Computed values

crystal, space group, case, functional, remark, result, measured
pilsenite (Bi4Te3), -, "phosphorus substituting for tellurium (6-fold site), P doping level: 8.33%", PBE+D3(BJ), -, calculated occupied-unoccupied gap 0.000 eV, -
tetragonal Nb2Cr2CN, #99, -, PET-OMat-S (machine-learned potential), -, frequency of the lowest Γ-point optical mode (negative values denote imaginary frequencies) 145.8 cm-1, -
Zr2TiSi3O12, P2, -, PBEsol0, doubtful: it includes the strain energy of another functional's geometry, alloy formation enthalpy from the P2 parent compounds TiSiO4 and ZrSiO4 -16.97 meV atom⁻¹, -
rhombohedral cobalt copper silicide CoCuSi4, #166, "silver substituting for copper, sublattice concentration 1/4", vdW-DF-C09, -, density of states within about 0.4 eV of the Fermi energy 0.289 states/eV per atom, -
(100) tetragonal SrTiO3 surface, -, 8.2 Å thick, DFT (LDA), -, calculated smallest direct gap 2.524 eV, "bulk SrTiO3 (perovskite, I4/mcm): band gap 3.26 eV (single crystal, 3 K, optical absorption)"
trigonal AuNiPdSn intermetallic, #156, "(11-20)-oriented surface, 4.0 Å thick", DFT-r2SCAN, -, vacuum work function 4.63 eV, -
rhombohedral sodium vanadium bismuth oxide Na2VBiO6, #146, -, AM05, doubtful, harmonic average of the effective mass of holes over crystal directions 2.250 m_e, -
monoclinic ordered W0.5Mo0.5STe, #6, "2D form, 1 monolayer", PBE+D3(BJ), -, density of states within about 0.2 eV of the Fermi energy 0.344 states/eV per atom, -
monoclinic Hf4PdCd intermetallic, #12, -, PET-MAD-S 1.6 (machine-learned potential), -, enthalpy of formation -0.27 eV atom⁻¹, -
InSbTeSe2, -, sheet, DFT-r2SCAN, doubtful: it includes the strain energy of another functional's geometry, ΔE_mix vs. isostructural 2D InSbTe3 and 2D InSbSe3 30.29 meV atom⁻¹, -
(100) orthorhombic ordered Ga0.8Al0.2As surface, #44, 8.1 Å thick, r2SCAN+D3(BJ), doubtful: it includes the strain energy of another functional's geometry, surface energy γ 0.89 J/m^2, -
cubic ordered Zr0.25Ti0.75N, #221, "vanadium substituting for zirconium, sublattice concentration 1/4", DFT-r2SCAN, -, a 4.313 angstrom; ⟨d⟩ from the doped site to its 6 NNs 2.100 angstrom; change in cell volume per atom -2.452 %, -
(11-20) trigonal tantalum niobium nitride TaNbN surface, #156, 4.7 Å thick, DFT-PBEsol, -, calculated Eg 0.00 eV, -
monoclinic AlTaN2O, #9, -, DFT-PBE, -, a 9.955 angstrom; lattice parameter b 6.105 angstrom; lattice parameter c 5.454 angstrom; crystallographic density Dx 5.050 g/cm3; average nearest-neighbor distance ⟨dNN⟩ 1.838 angstrom; β (conventional cell) 90.99 °, -
hexagonal YAgPb intermetallic, #189, -, DFT-PBE, -, density of states within about 0.2 eV of the Fermi energy 0.164 states/eV per atom, -
orthorhombic tungsten molybdenum rhenium sulfide WMo2ReS8, #25, "bismuth substituting for molybdenum (site 2 of 2), sublattice concentration 1/4", LAK, -, density of states within about 0.4 eV of the Fermi energy 0.372 states/eV per atom, -